Simulation summary

[r²SCAN+D3(BJ)] RuO4 (C2/c, #15): unit cell dimension a = 9.142 Å, b lattice parameter = 4.307 Å, lattice parameter c = 8.270 Å, density = 3.768 g/cm3, lattice angle β of the conventional cell = 116.7 °; vs expt.: density 3.29 g/cm³ (monoclinic, relative density)
[PBEsol] TaWMoN3 (P-6, #174): unit cell dimension a = 5.128 Å, lattice parameter c = 2.866 Å, density = 12.79 g/cm3, avg. NN distance rNN = 2.055 Å
[PBEsol] VFe3N (P4/mmm, #123), (110) biaxial strain, ε = -0.5% (remark: doubtful): unit cell dimension a = 3.658 Å, lattice parameter c = 3.813 Å, density = 7.564 g/cm3, avg. NN distance rNN = 1.994 Å, minimum first-shell coordination distance d_min of V = 1.907 Å, d_max from V to its first coordination shell = 1.907 Å
[LDA] GeSi5N8 (Pm, #6), (010) biaxial strain, ε = +2.4%: unit cell dimension a = 7.823 Å, b lattice parameter = 2.898 Å, lattice parameter c = 7.847 Å, density = 3.497 g/cm3, avg. NN distance rNN = 1.754 Å, minimum first-shell coordination distance d_min of Ge = 1.806 Å
[PBEsol] delta3-MoN, -1.5% uniaxial strain parallel to [0001]: unit cell dimension a = 5.714 Å, lattice parameter c = 5.539 Å, density = 9.327 g/cm3, avg. NN distance rNN = 2.126 Å, minimum first-shell coordination distance d_min of Mo = 2.113 Å, d_max from Mo to its first coordination shell = 2.192 Å; vs expt.: unstrained MoN (hexagonal delta, P63mc): a = 5.742, c = 5.619 Å (powder XRD); unstrained MoN (hexagonal): density 9.2 g/cm³ (298 K)
[r²SCAN] TaSiC2 (Pm, #6), -1.5% uniaxial strain parallel to [001]: unit cell dimension a = 5.705 Å, b lattice parameter = 3.219 Å, lattice parameter c = 13.29 Å, density = 7.932 g/cm3, avg. NN distance rNN = 1.936 Å, minimum first-shell coordination distance d_min of Ta = 2.018 Å
[PBEsol] Ba2MnVSb4 (I-4m2, #119), (001) biaxial strain, ε = +1.5% (remark: not the ground state): unit cell dimension a = 4.411 Å, lattice parameter c = 23.78 Å, density = 6.228 g/cm3, avg. NN distance rNN = 2.983 Å, minimum first-shell coordination distance d_min of Ba = 3.498 Å, d_max from Ba to its first coordination shell = 3.574 Å
[PBE] Mo6InAs (Pm-3, #200): unit cell dimension a = 5.039 Å, density = 9.933 g/cm3, avg. NN distance rNN = 2.548 Å
[PBE] InBi (P4/nmm, #129), (001) biaxial strain, ε = +0.5%: unit cell dimension a = 4.995 Å, lattice parameter c = 4.980 Å, density = 8.654 g/cm3, avg. NN distance rNN = 3.172 Å, minimum first-shell coordination distance d_min of In = 3.172 Å, d_max from In to its first coordination shell = 3.922 Å; vs expt.: unstrained InBi (tetragonal PbO (B10) type, P4/nmm): a = 5 Å (X-ray diffraction)
[PBE] GaAl2N3 (Cm, #8), -1.2% uniaxial strain parallel to [100]: unit cell dimension a = 11.44 Å, b lattice parameter = 3.166 Å, lattice parameter c = 7.496 Å, density = 4.194 g/cm3, avg. NN distance rNN = 1.908 Å, minimum first-shell coordination distance d_min of Al = 1.893 Å
[PBE] Ni3Pd (Pmmn), spins ferromagnetic: unit cell dimension a = 4.207 Å, b lattice parameter = 5.153 Å, lattice parameter c = 4.478 Å, density = 9.663 g/cm3, avg. NN distance rNN = 2.509 Å
[PBE] CaNi2Ga3 (Cmcm, #63): unit cell dimension a = 9.781 Å, b lattice parameter = 7.891 Å, lattice parameter c = 5.159 Å
[PBEsol] fluorite-type LaH2 (Fm-3m, #225): unit cell dimension a = 5.595 Å, density = 5.343 g/cm3, avg. NN distance rNN = 2.423 Å, minimum first-shell coordination distance d_min of H = 2.423 Å, d_max from H to its first coordination shell = 2.423 Å; vs expt.: a = 5.667 Å (fluorite, X-ray diffraction), density 5120 kg/m³
[PBE] wurtzite ZnSe (P63mc), +2% biaxial strain in the (0001) plane: unit cell dimension a = 4.131 Å, lattice parameter c = 6.580 Å, density = 4.930 g/cm3, avg. NN distance rNN = 2.493 Å, minimum first-shell coordination distance d_min of Zn = 2.493 Å, d_max from Zn to its first coordination shell = 2.515 Å; vs expt.: unstrained ZnSe (wurtzite, P63mc): a = 3.98, c = 6.53 Å, density 5.266 g/cm³
[PBE] GeSiN2O (P21, #4), (100) biaxial strain, ε = +1.5%: unit cell dimension a = 5.380 Å, b lattice parameter = 5.101 Å, lattice parameter c = 5.508 Å, density = 3.569 g/cm3, avg. NN distance rNN = 1.712 Å, minimum first-shell coordination distance d_min of Ge = 1.781 Å
[PBEsol] YSc2AlN4 (Cm): unit cell dimension a = 10.51 Å, b lattice parameter = 3.158 Å, lattice parameter c = 5.558 Å, density = 4.767 g/cm3, avg. NN distance rNN = 2.159 Å, lattice angle β of the conventional cell = 98.71 °
[r²SCAN] HfWTi2Si4 (Pm), +1% biaxial strain in the (010) plane: unit cell dimension a = 5.057 Å, b lattice parameter = 3.658 Å, lattice parameter c = 6.569 Å, density = 7.795 g/cm3, avg. NN distance rNN = 2.491 Å, minimum first-shell coordination distance d_min of W = 2.568 Å
[PBEsol] TaNbAsP (Imm2, #44): unit cell dimension a = 3.361 Å, b lattice parameter = 3.389 Å, lattice parameter c = 11.46 Å, density = 9.659 g/cm3, avg. NN distance rNN = 2.541 Å, minimum first-shell coordination distance d_min of P = 2.513 Å
[PBEsol] SnGeSe2 (P4/mmm, #123): unit cell dimension a = 4.076 Å, lattice parameter c = 5.765 Å, density = 6.055 g/cm3, avg. NN distance rNN = 2.882 Å
[PBEsol] ZrTi2N3 (P-3m1, #164), (0001) biaxial strain, ε = -1.5%: unit cell dimension a = 3.017 Å, lattice parameter c = 7.581 Å, density = 6.363 g/cm3, avg. NN distance rNN = 2.129 Å, minimum first-shell coordination distance d_min of Zr = 2.237 Å, d_max from Zr to its first coordination shell = 2.237 Å
[PBEsol] Cd7S5Se2 (R3m, #160), +2% uniaxial strain parallel to [1-100]: unit cell dimension a = 4.227 Å, lattice parameter c = 71.32 Å, density = 5.064 g/cm3, avg. NN distance rNN = 2.548 Å, minimum first-shell coordination distance d_min of S = 2.523 Å, d_max from S to its first coordination shell = 2.551 Å
[PBE] SiGe (Pm, #6), (001) biaxial strain, ε = +2%: unit cell dimension a = 6.992 Å, b lattice parameter = 4.042 Å, lattice parameter c = 12.91 Å, density = 3.666 g/cm3, avg. NN distance rNN = 2.428 Å, minimum first-shell coordination distance d_min of Si = 2.373 Å
[PBE] In5PAs2Sb2 (R3m), at 2 GPa: unit cell dimension a = 4.405 Å, lattice parameter c = 54.11 Å, density = 5.471 g/cm3, avg. NN distance rNN = 2.667 Å, minimum first-shell coordination distance d_min of In = 2.548 Å, d_max from In to its first coordination shell = 2.827 Å
[PBE] Mn2Ni5P7 (Cmc21, #36): unit cell dimension a = 23.09 Å, b lattice parameter = 5.828 Å, lattice parameter c = 5.070 Å
[PBEsol] CsBrF (I4/mmm, #139): unit cell dimension a = 4.279 Å, lattice parameter c = 19.60 Å, density = 4.291 g/cm3, avg. NN distance rNN = 2.570 Å, minimum first-shell coordination distance d_min of F = 2.418 Å, d_max from F to its first coordination shell = 2.418 Å
[PBE] simple cubic Sb, pressurized to 1 GPa: unit cell dimension a = 3.084 Å, density = 6.890 g/cm3, avg. NN distance rNN = 3.084 Å, minimum first-shell coordination distance d_min of Sb = 3.084 Å, d_max from Sb to its first coordination shell = 3.084 Å, volumetric strain = -1.772 %; vs expt.: Sb (Pm-3m) at ambient pressure: a = 3.16 Å (diffraction); Sb (R-3m) at ambient pressure: density 6.69 g/cm³ (300 K)
[PBEsol] Hf3ZrO8 (Pmm2, #25), (010) biaxial strain, ε = -1.5%: unit cell dimension a = 3.518 Å, b lattice parameter = 7.230 Å, lattice parameter c = 5.091 Å, density = 9.677 g/cm3, avg. NN distance rNN = 2.063 Å, minimum first-shell coordination distance d_min of Zr = 2.060 Å
[PBE] Nd2VB2 (Pnma, #62): unit cell dimension a = 6.866 Å, b lattice parameter = 5.431 Å, lattice parameter c = 10.87 Å
[PBEsol] NaInPI (R3m): unit cell dimension a = 4.108 Å, lattice parameter c = 22.10 Å, density = 4.560 g/cm3, avg. NN distance rNN = 2.830 Å
[PBE] rock-salt LiI: unit cell dimension a = 6.021 Å, density = 4.073 g/cm3, avg. NN distance rNN = 3.010 Å, minimum first-shell coordination distance d_min of I = 3.010 Å, d_max from I to its first coordination shell = 3.010 Å; vs expt.: a = 6 Å (rock salt, X-ray diffraction), density 4.08 g/cm³ (298 K, Eu-activated)
[r²SCAN] Ga5AlAs6 (Cm, #8): unit cell dimension a = 14.88 Å, b lattice parameter = 3.998 Å, lattice parameter c = 9.554 Å, density = 5.014 g/cm3, avg. NN distance rNN = 2.451 Å, lattice angle β of the conventional cell = 105.9 °
[PBEsol] Si2GeN4 (P21/m, #11), (100) biaxial strain, ε = -2.4%: unit cell dimension a = 7.805 Å, b lattice parameter = 2.894 Å, lattice parameter c = 7.586 Å, density = 4.081 g/cm3, avg. NN distance rNN = 1.733 Å, minimum first-shell coordination distance d_min of Si = 1.720 Å